DFT results

GaO in Immm
functional: PBEsol+D3
calculated Eg: 1.76 eV

AgNO₃ in R3̄c
functional: HSE06
calculated Eg: 3.37 eV

Hg₆S₂Te₃Se in Cm
functional: r2SCAN
calculated Eg: 0.00 eV

HgZnTe₂ in I4̄2d, pressure: 3 GPa
functional: HSE06
calculated Eg: 1.19 eV

HfZrTi₂As₂ in I4mm, pressure: 2.5 GPa
functional: rMS-RPBEl
calculated Eg: 0.00 eV

Sc₂HfO₅ in C2/c
functional: PBE0+SOC
calculated Eg: 6.60 eV

Zr₂LiAu in P4/mmm, using the Zr₂PdAu cell parameters
functional: LDA
calculated Eg: 0.00 eV

chalcopyrite AgAlS₂ in I4̄2d, pressure: 1 GPa
functional: LDA
calculated Eg: 1.80 eV
experimental value: AgAlS2 (I-42d) at ambient pressure: band gap = 3.13 eV (single crystal, room-temperature gap)

HfSn2O6 in P-31m, +2.4% uniaxial strain along [0001]
functional: PBEsol
calculated Eg: 2.93 eV

Cu₂SiSe₃ in Cmc2₁
functional: PBEsol+D3(BJ)
calculated Eg: 0.47 eV

Na₂Te in P4/nmm
functional: DD-RSH-CAM
calculated Eg: 2.83 eV

Hf2ZrN in Cmmm
functional: HISS
calculated Eg: 0.00 eV

ZnGa₂SnO₆ in P3̄m1
functional: HLE17
calculated Eg: 0.39 eV

kotulskite (PdTe) in P63/mmc, +1% biaxial strain in the (0001) plane
functional: r2SCAN
calculated Eg: 0.00 eV
experimental value: unstrained PdTe (NiAs type, P63/mmc): band gap = 0 eV (a metal, no gap)

KRb3Pt2H4 in P-4m2
functional: ωB97X
calculated Eg: 6.80 eV

RbO3Cl in R3m
functional: GLLB-SC
calculated Eg: 7.99 eV